At the DFT-PBEsol level, HgZn3S2Te2 in R3m (remark: without LO-TO splitting) shows a highest zone-center phonon of 320 cm⁻¹. At the DFT (LDA) level, tetragonal AgCoSc₂ in No. 123 (at 6 GPa) shows a volume of 16 Å³ per atom. According to MACE-MPA-0 (machine-learned potential), tetragonal AlPd₆Ta in No. 123 has a volume of 15 Å³ per atom. At the DFT-PBEsol level, monoclinic CuLaSe₂ in No. 12 shows a formation energy of -1.3 eV per atom. At the PET-OMAD-S+D3(BJ) (machine-learned potential) level, rhombohedral Tl₂SrO₂ in No. 166 shows a shear modulus (Hill average) of 26.40 GPa, a Young's modulus (Hill average) of 68.48 GPa, an elastic constant C11 of 101.2 GPa, an elastic constant C12 of 44.96 GPa, an elastic constant C13 of 36.65 GPa and an elastic constant C33 of 74.93 GPa. According to BLYP, monoclinic Pb₂SiGe₂ in No. 8 has a density of states within about 0.2 eV of the Fermi level of 0.165 states/eV per atom. At the AM05 level, tetragonal PtNi in No. 123 (on the lattice of RuPt) (remark: without LO-TO splitting) shows a highest zone-center phonon of 161 cm⁻¹. According to AM05, orthorhombic ordered Zn₀.₅Hg₀.₅Se in No. 65 has a highest zone-centre vibration of the computed cell of 213.1 cm⁻¹. According to DFT-HSE06, pyrophanite (TiMnO₃) has a volume of 11 Å³ per atom. Experiment gives it a volume of 10.89 Å³/atom (diffraction). At the Stillinger-Weber (force field) level, orthorhombic Hg₃Cd₃SeTe₅ in No. 25 (remark: without LO-TO splitting) shows a highest zone-center phonon of 225 cm⁻¹. According to MACE-MPA-0 (machine-learned potential), Mn2ZnGaGe2 in Cmcm has a formation energy of -0.1 eV per atom. At the SCAN level, rhombohedral YRbS₂ in No. 166 shows a volume of 27 Å³ per atom. In experiments on it, the volume is 26.95 Å³/atom (302 K, diffraction). At the PBEsol+SOC level, Sc4Zr2Al2ON in I4/mmm shows a density of states within about 0.2 eV of the Fermi level of 0.650 states/eV per atom. At the DFT-HSE06 level, trigonal SnLaSbS₆ in No. 149 shows a theoretical band gap of 1.8 eV. At the DFT-r2SCAN level, monoclinic ordered PbSe₀.₅S₀.₂₅Te₀.₂₅ in No. 8 shows a highest zone-centre vibration of the computed cell of 169.9 cm⁻¹ and an energy of mixing from Pb4S3Te and Pb4Se3Te in the C2/m structure of 0.625 meV/atom. At the MS-B86bl level, Sc4PAsBi2 in P2/m (at 1 GPa) shows a theoretical band gap of 0.0 eV.